Computed values

Experimentally, RbTaO3 (C2/m) has a volume of 16.53 Å³/atom (diffraction). DFT (PBEsol) predicts that rubidium tantalate (RbTaO3) [#221] has a volume of 13.0 Å^3/atom. SevenNet-0 (machine-learned potential) predicts that MgSi2 [#166] has a volume of 19.4 Å^3/atom. r²SCAN+D4 predicts that Na2Mg2PBi [#99] has a volume of 24.7 Å^3/atom. DFT (PBEsol) gives CdInPTe [#160] a volume of 29.4 Å^3/atom.